Computed values

r2SCAN gives ZnSnF6 (space group Fm-3m) a modulus of rigidity of 34.8 GPa, a Young modulus of 92.6 GPa, a Poisson's ratio of 0.33, a density ρ of 3.94 g cm⁻³, a B of 91.7 GPa and an AU of 2.8.

r2SCAN predicts that Hf2Pt9Cu (space group P4/mmm) has a modulus of rigidity of 91.2 GPa, a Young modulus of 243 GPa, a Poisson's ratio of 0.33, a density ρ of 19.4 g cm⁻³, a B of 244 GPa and an AU of 0.38.

r2SCAN+rVV10 predicts that K2GeSe4 (space group P2_1/c) has a modulus of rigidity of 7.6 GPa, a Young modulus of 19.9 GPa, a Poisson's ratio of 0.32, a density ρ of 3.73 g cm⁻³, a B of 18.4 GPa and an AU of 2.0. Experiment gives K2GeSe4 (monoclinic) a density of 3.65 g/cm³ (X-ray density).

r2SCAN predicts that SrCo2Al5 (space group Immm) has a modulus of rigidity of 50.6 GPa, a Young modulus of 120 GPa, a Poisson's ratio of 0.18, a density ρ of 4.04 g cm⁻³, a B of 60.2 GPa and an AU of 0.45.

r2SCAN+U gives CoSn(PO4)2 (space group P21/m) a modulus of rigidity of 44.6 GPa, a Young modulus of 103 GPa, a Poisson's ratio of 0.16, a density ρ of 4.28 g cm⁻³, a B of 50.0 GPa and an AU of 0.36.

r2SCAN gives La2CuZn3Ga4 (space group P-4m2) a modulus of rigidity of 47.2 GPa, a Young modulus of 119 GPa, a Poisson's ratio of 0.26, a density ρ of 7.06 g cm⁻³, a B of 82.6 GPa and an AU of 0.27.

r2SCAN predicts that MgTaRuIr (space group F-43m) has a modulus of rigidity of 133 GPa, a Young modulus of 336 GPa, a Poisson's ratio of 0.26, a density ρ of 13.7 g cm⁻³, a B of 233 GPa and an AU of 0.00.

r2SCAN predicts that ZrMn2Ni9 (space group P4/mmm) has a modulus of rigidity of 90.3 GPa, a Young modulus of 233 GPa, a Poisson's ratio of 0.29, a density ρ of 8.57 g cm⁻³, a B of 182 GPa and an AU of 0.63.

r2SCAN gives Nb14MoIr (space group P4/mmm) a modulus of rigidity of 54.3 GPa, a Young modulus of 149 GPa, a Poisson's ratio of 0.37, a density ρ of 9.43 g cm⁻³, a B of 193 GPa and an AU of 0.64.

r2SCAN+rVV10 predicts that hexagonal K3Sb has a modulus of rigidity of 7.7 GPa, a Young modulus of 19.5 GPa, a Poisson's ratio of 0.27, a density ρ of 2.36 g cm⁻³, a B of 13.9 GPa and an AU of 0.73. Measurements on it find a density of 2.35 g/cm³ (hexagonal, calculated density).

r2SCAN predicts that TiAg3Zn4 (space group P4/mmm) has a modulus of rigidity of 40.9 GPa, a Young modulus of 109 GPa, a Poisson's ratio of 0.33, a density ρ of 8.47 g cm⁻³, a B of 109 GPa and an AU of 1.5.

r2SCAN+U gives spinel ZnFe2O4 (space group Fd-3m) a modulus of rigidity of 75.2 GPa, a Young modulus of 198 GPa, a Poisson's ratio of 0.32, a density ρ of 5.31 g cm⁻³, a B of 184 GPa and an AU of 0.42. When it is measured, the shear modulus is 62.5 GPa (single crystal, Hill average of ultrasonic elastic constants of Watanabe et al.), the density is 5.33 g/cm³ (293 K) and the bulk modulus is 180 GPa (spinel, 298 K, isothermal, second-order Birch-Murnaghan fit, high-pressure X-ray diffraction).

r2SCAN predicts that TiNi4Al5 (space group P4/mmm) has a modulus of rigidity of 82.1 GPa, a Young modulus of 210 GPa, a Poisson's ratio of 0.28, a density ρ of 5.51 g cm⁻³, a B of 161 GPa and an AU of 1.7.

r2SCAN gives Cr2AlSi3 (space group P4mm) a modulus of rigidity of 130 GPa, a Young modulus of 316 GPa, a Poisson's ratio of 0.22, a density ρ of 4.92 g cm⁻³, a B of 189 GPa and an AU of 2.4.

r2SCAN predicts that Cs2UO4 (space group I4/mmm) has a modulus of rigidity of 24.4 GPa, a Young modulus of 62.5 GPa, a Poisson's ratio of 0.28, a density ρ of 6.49 g cm⁻³, a B of 41.9 GPa and an AU of 2.9. Measurements on it find a density of 6.57 g/cm³ (ceramic, 298 K, theoretical density from X-ray lattice parameters, hot-pressed sample, powder XRD).

r2SCAN gives MgZrSb (space group P4/nmm) a modulus of rigidity of 43.2 GPa, a Young modulus of 109 GPa, a Poisson's ratio of 0.26, a density ρ of 5.64 g cm⁻³, a B of 74.1 GPa and an AU of 0.29.

r2SCAN predicts that AgGe2O2(AsO4) (space group C2/c) has a modulus of rigidity of 27.9 GPa, a Young modulus of 73.3 GPa, a Poisson's ratio of 0.31, a density ρ of 5.27 g cm⁻³, a B of 59.0 GPa and an AU of 1.5.

r2SCAN predicts that La2SF4 (space group R-3m) has a modulus of rigidity of 45.0 GPa, a Young modulus of 118 GPa, a Poisson's ratio of 0.31, a density ρ of 5.65 g cm⁻³, a B of 102 GPa and an AU of 0.49.

r2SCAN gives Zr2Ni6Zn (space group C2/m) a modulus of rigidity of 75.1 GPa, a Young modulus of 198 GPa, a Poisson's ratio of 0.32, a density ρ of 8.53 g cm⁻³, a B of 183 GPa and an AU of 0.41.

r2SCAN predicts that ThGeS (space group I4/mmm) has a modulus of rigidity of 62.2 GPa, a Young modulus of 156 GPa, a Poisson's ratio of 0.25, a density ρ of 8.28 g cm⁻³, a B of 105 GPa and an AU of 0.02. When ThGeS (tetragonal, P4/nmm) is measured, the density is 8.32 g/cm³ (powder, directly measured density).

r2SCAN gives TiPtAu (space group P4/nmm) a modulus of rigidity of 62.5 GPa, a Young modulus of 169 GPa, a Poisson's ratio of 0.35, a density ρ of 15 g cm⁻³, a B of 191 GPa and an AU of 2.4.

r2SCAN+rVV10 predicts that Sb2Te3 (space group P-3m1) has a modulus of rigidity of 16.1 GPa, a Young modulus of 40.9 GPa, a Poisson's ratio of 0.27, a density ρ of 6.23 g cm⁻³, a B of 28.7 GPa and an AU of 0.81. Measurements on Sb2Te3 (R-3m) find a shear modulus of 18 GPa (polycrystal, 300 K, resonant ultrasound), a Young's modulus of 45 GPa (polycrystal, 300 K, resonant ultrasound), a density of 6.5 g/cm³ (300 K) and a bulk modulus of 44.8 GPa (single crystal).

r2SCAN+U gives inverse trirutile V2WO6 a modulus of rigidity of 99.8 GPa, a Young modulus of 261 GPa, a Poisson's ratio of 0.31, a density ρ of 6.61 g cm⁻³, a B of 226 GPa and an AU of 1.4. In experiments on V2WO6 (P42/mnm), the density is 6560 kg/m³.

r2SCAN gives YPd6O8 (space group Fm-3m) a modulus of rigidity of 33.5 GPa, a Young modulus of 93.9 GPa, a Poisson's ratio of 0.40, a density ρ of 6.44 g cm⁻³, a B of 157 GPa and an AU of 0.20.